First-principles data

formula & symmetry & system & functional & mean atomic volume [Å³ per atom] & observed \\
\hline
Na2SiSe3 & Cc & - & DFT (r2SCAN) & 25.9 & - \\
AuCuI2 & Cmme & - & r2SCAN+D3 & 29.1 & - \\
BiF4Tl & P3121 & - & DFT (PBE) & 19.3 & - \\
Pt5Sc2Ti & P4/mmm & - & DFT (PBE) & 16.4 & - \\
NP3V5 & P63/mcm & - & DFT (r2SCAN) & 11.4 & - \\
AsBr6Cs2Tl & Fm-3m & - & r2SCAN+rVV10 & 36.7 & - \\
CEuO3 & P21/m & - & r2SCAN+rVV10 & 12.8 & - \\
AuN2O4Tl & P-1 & - & DFT (r2SCAN) & 16.9 & - \\
CNa2O3 & C2/m & spin-restricted & DFT (r2SCAN) & 11.2 & CNa2O3 (C2/m): volume 11.52 Å³/atom (diffraction) \\
Bi2CsKSn2 & P3m1 & - & hybrid DFT (HSE06) & 41.4 & - \\
CoF6Fe & R-3 & - & DFT (PBE) & 13.6 & - \\
KNNa2 & Fm-3m & - & DFT (r2SCAN) & 16.3 & - \\
Nb3GeN & Cmcm & - & DFT (r2SCAN) & 14.5 & - \\
B2Co2CuZr & Cmmm & - & DFT (r2SCAN) & 10.5 & - \\
Sr2CuTaO6 & C2/m & - & hybrid DFT (HSE06) & 12.1 & - \\
FeNiS15 & P1 & - & DFT (PBE) & 30.5 & - \\